{"formula": "HfTiSe4", "sg": "I41/amd", "case": "(110) surface, 6.2 Å film", "xc": "DFT (LDA)", "ionization potential [eV]": 6.13}
{"formula": "ordered GeS0.5Se0.5", "sg": "#26", "case": "freestanding sheet, 3 ML", "measured": "GeS0.5Se0.5 (alloy, Pnma): ionisation energy = 5.6 eV (XPS)", "xc": "rev-vdW-DF2", "remark": "doubtful", "ionization potential [eV]": 4.62}
{"formula": "rhombohedral bismuth telluride", "case": "freestanding sheet, 2 ML", "measured": "Bi2Te3 (R-3m): ionisation energy = 5.3 eV (photoemission threshold)", "xc": "PBE+D3(BJ)", "ionization potential [eV]": 4.98}
{"formula": "lead sulfide", "case": "(001) slab, thickness ≈ 12 Å", "xc": "optB86b-vdW", "ionization potential [eV]": 4.45}
{"formula": "ordered In0.2Ga0.8As", "sg": "#44", "case": "(100) facet, film thickness 8.3 Å", "xc": "WC", "ionization potential [eV]": 4.99}
{"formula": "germanium selenide", "case": "freestanding sheet, at an in-plane biaxial strain of -1%", "xc": "PBE+D3(BJ)", "remark": "doubtful", "ionization potential [eV]": 5.32}
{"formula": "H2MgO2", "case": "freestanding sheet", "xc": "DFT-r2SCAN", "ionization potential [eV]": 4.76}
{"formula": "rutile germanium dioxide", "case": "(100) facet, film thickness 11.1 Å", "xc": "LAK", "ionization potential [eV]": 8.89}
{"formula": "AgBiClP", "sg": "#160", "case": "freestanding sheet, 1L", "xc": "r2SCAN+D4", "remark": "doubtful", "ionization potential [eV]": 4.04}
{"formula": "GeSb2SeTe3", "sg": "#160", "case": "freestanding sheet, 1L", "xc": "DFT-HSE06", "remark": "doubtful: the step to a band edge, which was taken from another method's bands, may not hold here", "ionization potential [eV]": 5.43}
{"formula": "MoSeTe", "sg": "#164", "case": "freestanding sheet, 3 ML", "xc": "DFT (LDA)", "remark": "doubtful", "ionization potential [eV]": 5.06}
{"formula": "ordered CdSe0.5Te0.5", "sg": "#129", "case": "(100) facet, film thickness 8.3 Å", "xc": "DFT-r2SCAN", "ionization potential [eV]": 5.07}